First-principles data

Compound	Symmetry	Case	measured	Functional	Remark	Calculated band gap [eV]
CaSeO3	Pnma	-	-	HSE06@PBE	-	5.6
InGa2Al3P6	Cm	-	-	mBJ	-	2.3
double perovskite Cs2AgInF6	Fm-3m	(110) surface, 9.6 Å film	-	GGA-PBEsol	-	2.1
Cs4GaB3Se12	P1	-	-	GGA-PBE	-	1.6
lead tin selenide (Pb4SnSe5)	R-3m	(11-20) surface, 8.6 Å thin film	-	PBEsol0	-	1.9
GeSiO3	R-3	2D form, 1-layer slab	-	rev-vdW-DF2	-	4.2
rock salt ScN (110) surface	Fm-3m	12.8 Å thin film	bulk ScN (rock salt, Fm-3m): band gap 1.2 eV (ARPES)	GGA-PBEsol	doubtful: the gap is so narrow that the bands may be crossed or inverted	0.1
Al5InP4As2	Cm	-	-	HSE	-	2.5
SnSiGe2O8	C2	-	-	HSE06@PBE	-	4.8
ordered Al0.5In0.5N	Cm	-	Al0.5In0.5N (alloy, wurtzite, P63mc): optical gap 2.56 eV (film, sputtered on sapphire, degenerate n-type 10^20-10^21 cm-3, Burstein-Moss shifted)	GGA-PBE	-	1.4
BiOBr	-	2D form	-	PBE0@PBE	-	4.1
pyrochlore La2Ti2O7	Fd-3m	-	La2Ti2O7 (monoclinic perovskite, P21): band gap 3.8 eV	HSEsol	-	4.4